Calculated properties

We ran PBEsol on BiAl4InSb4 in No. 8 and found that its bulk modulus is 49 GPa.

When BaCa2La in P4/mmm is calculated with PBEsol, the bulk modulus is 17 GPa.

We ran HSE06 on SrPt2Hg3 in P6/mmm and found that its bulk modulus is 86 GPa.

Measurements on TiCaF6 (Fm-3m) find a bulk modulus of 29 GPa (powder, 295 K, high-pressure X-ray diffraction). When TiCaF6 in No. 225 is calculated with PBEsol, the bulk modulus is 63 GPa.

When Ge3Pb3C2 in No. 8 is calculated with PET-OMat-S (machine-learned potential), the bulk modulus is 45 GPa.

We ran SevenNet-0 (machine-learned potential) on B6N5As in No. 25 and found that its bulk modulus is 241 GPa.

We ran HSE06 on GaInCa6O2 in No. 225 and found that its bulk modulus is 53 GPa.

When BaLa2ZrO6 in R3 is calculated with SevenNet-l3i5 (machine-learned potential), the bulk modulus is 101 GPa.

When Ag2CdGeSe3Te in Cm is calculated with vdW-DF2, the bulk modulus is 35 GPa.

We ran PET-OMAD-S (machine-learned potential) on CuHf3N4 in Pm-3m and found that its bulk modulus is 230 GPa.

When CuPt3Mn2 in No. 123 is calculated with r2SCAN, the bulk modulus is 184 GPa.

When HfTiTe6 in Pm is calculated with rVV10, the bulk modulus is 35 GPa.

We ran PBEsol on HfWTi2Si4 in Pm and found that its bulk modulus is 176 GPa.

When Ga4Se2Te3S in P1 is calculated with PET-OMat-S (machine-learned potential), the bulk modulus is 23 GPa.

When ordered MgCl1.5Br0.5 in No. 25 is calculated with rVV10, the bulk modulus is 19 GPa.

We ran PBEsol on RbAgSiF6 in P312 and found that its bulk modulus is 25 GPa.

When In3Ti in No. 139 is calculated with PBEsol, the bulk modulus is 84 GPa.

We ran PET-MAD-S 1.6 (machine-learned potential) on AgCuAu2Sc2 in No. 139 and found that its bulk modulus is 106 GPa.

When Sc2AsPSe8 in C2 is calculated with r²SCAN+D3(BJ), the bulk modulus is 33 GPa.

When HgCd3SSe3 in Cm is calculated with Stillinger-Weber (force field), the bulk modulus is 55 GPa.

We ran PBEsol on Sc5C3N in No. 186 and found that its bulk modulus is 125 GPa.

When Sc3NbO in Pm-3m is calculated with MACE-MPA-0 (machine-learned potential), the bulk modulus is 101 GPa.

When Zr5HfC3N3 in No. 156 is calculated with MACE-MPA-0 (machine-learned potential), the bulk modulus is 226 GPa.

When Rb4OBrI in No. 107 is calculated with PBEsol, the bulk modulus is 13 GPa.